Within GGA-PBE, D019 MoRh3 (P6_3/mmc) is found to have a heat of formation of -0.26 eV atom⁻¹.

ZrSiSe (P4/nmm) was studied in GGA-PBEsol, where its heat of formation equals -1.18 eV atom⁻¹.

MnP-type PtGe was studied in r²SCAN (remark: doubtful: it includes the strain energy of another functional's geometry), where its heat of formation equals -0.48 eV atom⁻¹. In experiments on it, the formation enthalpy is -91 kJ/mol, or -0.47 eV per atom (by direct synthesis calorimetry).

Pt2GeSi (Pmc2_1) was studied in LDA (remark: doubtful: it includes the strain energy of another functional's geometry), where its heat of formation equals -0.57 eV atom⁻¹.

Within GGA-PBEsol, Cu2ZnSnSe2S2 (P1) is found to have a heat of formation of -0.43 eV atom⁻¹.

VFe2Co (P4/mmm) was studied in r²SCAN (remark: doubtful: it includes the strain energy of another functional's geometry), where its heat of formation equals -0.07 eV atom⁻¹.

Within LDA, CsVBr3 (P63/mmc) (remark: not the ground state; doubtful: it includes the strain energy of another functional's geometry) is found to have a heat of formation of -1.56 eV atom⁻¹.

β-SiC was studied in PET-MAD-S 1.6 (machine-learned potential), where its heat of formation equals -0.35 eV atom⁻¹. As measured, it has a formation enthalpy of -62.7 kJ/mol (3C, 298 K).

Within GGA-PBE, IrRuNi2Cu4Al8 (Immm) is found to have a heat of formation of -0.49 eV atom⁻¹.

Within PET-OMat-S (machine-learned potential), WTaSi4 (Cmmm) is found to have a heat of formation of -0.35 eV atom⁻¹.

Within PBE+D4, Bi2O2Te (I4/mmm) (remark: doubtful: it includes the strain energy of another functional's geometry) is found to have a heat of formation of -1.02 eV atom⁻¹.

Sn2GeSiN4 (Pma2) was studied in SevenNet-0 (machine-learned potential), where its heat of formation equals -0.18 eV atom⁻¹.

Within r²SCAN, In2Ga3AlAs6 (Cm) (remark: doubtful: it includes the strain energy of another functional's geometry) is found to have a heat of formation of -0.45 eV atom⁻¹.

Rb2Mg8YLuSb8 (C2/m) was studied in GGA-PBEsol, where its heat of formation equals -0.54 eV atom⁻¹.

L10 NiCu was studied in GGA-PBEsol (remark: doubtful: it includes the strain energy of another functional's geometry), where its heat of formation equals 0.06 eV atom⁻¹.

PtNiCu2 (C2/m) was studied in PET-OMat-S (machine-learned potential), where its heat of formation equals -0.10 eV atom⁻¹.